Computed values

Task: estimate the PET-MAD-S 1.6 (machine-learned potential) result for L12 TiAl3 [Pm-3m].
Answer: bulk modulus B 96 GPa
As measured, TiAl3 (tI8, I4/mmm) has a bulk modulus of 105.6 GPa (polycrystal, average of single-crystal constants).

Q: What does PBE+D3 give for In4SbAs3 [P-43m]?
A: The bulk modulus B is 49 GPa.

Task: estimate the MACE-MPA-0 (machine-learned potential) result for ScAlAs2 [I41/amd].
Answer: bulk modulus B 79 GPa

Q: What does PBE+SOC give for HfC [Fm-3m] (on the lattice of TaC)?
A: The bulk modulus B is 359 GPa.
Experiment gives unstrained HfC (Fm-3m) a bulk modulus of 241 GPa (298 K).

Q: What does DFT-PBE give for Cu3Ni [Pm-3m]?
A: The bulk modulus B is 154 GPa.

Task: estimate the PBE+D3(BJ) result for HfSSe [P3m1].
Answer: bulk modulus B 38 GPa

Q: What does DFT-PBEsol give for Pb2SSe [C2/m]?
A: The bulk modulus B is 57 GPa.

Task: estimate the PET-OMat-S (machine-learned potential) result for Hf2Nb3C2N3 [C2/m].
Answer: bulk modulus B 260 GPa

Q: What does SevenNet-0 (machine-learned potential) give for wurtzite BeTe?
A: The bulk modulus B is 56 GPa.
In the lab, BeTe (zinc blende (B3), F-43m) shows a bulk modulus of 66.8 GPa (powder, 300 K).

Q: What does Stillinger-Weber (force field) give for Hg5Se4Te [I-4m2]?
A: The bulk modulus B is 49 GPa.

Task: estimate the DFT-PBEsol result for GeHf5N8 [F-43m].
Answer: bulk modulus B 228 GPa

Q: What does DFT-PBEsol give for Hg4SeTe3 [P-4m2]?
A: The bulk modulus B is 44 GPa.

Q: What does rVV10 give for YCl [P-3m1] (remark: doubtful: the cell is unstable against strain in DFT)?
A: The bulk modulus B is 30 GPa.

Q: What does DFT (r2SCAN) give for Zn2HgS2Se [Cm]?
A: The bulk modulus B is 67 GPa.

Q: What does PET-OMAD-S (machine-learned potential) give for LiAgIn2Te4 [I-4]?
A: The bulk modulus B is 33 GPa.

Task: estimate the PET-MAD-S 1.6+D3(BJ) (machine-learned potential) result for Ga4Se3S [P3m1].
Answer: bulk modulus B 36 GPa

Q: What does DFT-PBEsol give for Ti2N2O [Cmc21]?
A: The bulk modulus B is 104 GPa.

Q: What does MACE-MPA-0 (machine-learned potential) give for CdCuO2 [P3m1]?
A: The bulk modulus B is 97 GPa.

Task: estimate the MACE-MPA-0 (machine-learned potential) result for MgZnSn2O6 [Cm].
Answer: bulk modulus B 42 GPa

Q: What does PET-OMAD-S+D3(BJ) (machine-learned potential) give for Mg2Zn3SeTe4 [R3m]?
A: The bulk modulus B is 48 GPa.

Task: estimate the MACE-MPA-0 (machine-learned potential) result for LiScO2 [P41212].
Answer: bulk modulus B 53 GPa

Task: estimate the MACE-MPA-0 (machine-learned potential) result for TiTaAgCu2 [I4mm].
Answer: bulk modulus B 120 GPa

Q: What does PET-OMAD-S (machine-learned potential) give for Nb3Ta3Al2 [R32]?
A: The bulk modulus B is 154 GPa.

Q: What does DFT (LDA) give for GePb3 [P2/m]?
A: The bulk modulus B is 49 GPa.